Calculated properties

Crystal, Symmetry, Case, Theory, Remark, V/N [Å³ per atom], experiment
ZrMoCN, "P31m, trigonal", -, PET-OMAD-S (machine-learned potential), -, 12, -
zirconium vanadium sulfide (ZrVS4), "P2/m, monoclinic", -, r²SCAN+D3(BJ), -, 20, -
intermetallic PdSn2, "Fm-3m, cubic", +3% uniaxial strain along [001], LDA, -, 22, unstrained PdSn2 (I41/acd): volume 21.37 Å³/atom (diffraction)
NaH3N3C3O3Cl, "R3m, rhombohedral", -, OFR2, -, 13, -
intermetallic Sc3Ni2Ga, "P4/mmm, tetragonal", -, BEEF-vdW, -, 17, -
CsRbAuSb, P21/m, -, SevenNet-0+D3(BJ) (machine-learned potential), doubtful: it relaxed to a cell whose proportions differ from the given one's by over 8%, 38, -
AgCuZnSiSe4, "I-4, tetragonal", -, r²SCAN, -, 23, -
In2Ga2Se3Te, Cm, +1% biaxial strain in the (100) plane, rVV10, -, 30, -
ordered InP0.75As0.25, "Pmm2, orthorhombic", -, PBEsol, -, 26, -
SrRh2B2N, "I4/mmm, tetragonal", -, TM, -, 12, -
gallium aluminum arsenide (GaAl2As3), "P3m1, trigonal", -2% biaxial strain in the (10-10) plane, PET-MAD-S 1.6 (machine-learned potential), -, 22, -
intermetallic BaMgAu2In2, "P-3m1, trigonal", -, r²SCAN+SOC, -, 26, -
cesium beryllium chloride (CsBeCl3), "Cmc21, orthorhombic", -, r²SCAN, -, 29, -
Ba2CuO2Br, "R-3m, rhombohedral", -, r²SCAN, -, 26, volume 25.94 Å³/atom (diffraction)
intermetallic Hf4PtPd, "P4/mmm, tetragonal", -, PET-OMAD-S (machine-learned potential), -, 19, -
SrMg2Pb2, I4/mmm, -, optB86b-vdW, -, 31, -
RhCuAl2, P4/mmm, -, MACE-MPA-0 (machine-learned potential), -, 13, -
yttrium scandium vanadium oxide (YScV2O8), "I-4, tetragonal", -, r²SCAN, -, 11, -
magnesium potassium zinc fluoride (MgK2ZnF6), "Fm-3m, cubic", -, HSE06, -, 13, -
barium strontium copper antimonide (BaSrCuSb2), "Cmc21, orthorhombic", -, MACE-MPA-0 (machine-learned potential), -, 34, -
intermetallic CaScTaIr2, "I-4m2, tetragonal", -, optB88-vdW, -, 21, -
hafnium diselenide, "Pca21, orthorhombic", -, SCAN+rVV10, -, 22, -
Ti4BN3, "Pm-3m, cubic", -, PBEsol, -, 10, -
scandium silver selenide (ScAgSe2), "R3m, rhombohedral", +1.5% uniaxial strain along [0001], LDA, -, 22, -
lithium niobite, "P63/mmc, hexagonal", +0.8% biaxial strain in the (11-20) plane, LDA, -, 9, unstrained LiNbO2 (P63/mmc): volume 9.66 Å³/atom (diffraction)
La3Sb2Te, "P-3m1, trigonal", -, LDA, -, 33, -
intermetallic Rh4Ni2AlIn5, "I4/mmm, tetragonal", -, PBEsol, -, 15, -
Cd4SSeTe2, "P-42m, tetragonal", -, LDA, -, 30, -
intermetallic La7In, "Fm-3m, cubic", +1.5% uniaxial strain along [110], AM05, -, 33, -
intermetallic Ta3MoAu2, "Amm2, orthorhombic", -, HSE06, -, 17, -
BaCa3S4, P4/mmm, at 2 GPa, r²SCAN0, -, 25, -
NaRhO2, Fd-3m, -, r²SCAN, -, 11, NaRhO2 (R-3m): volume 10.75 Å³/atom (diffraction)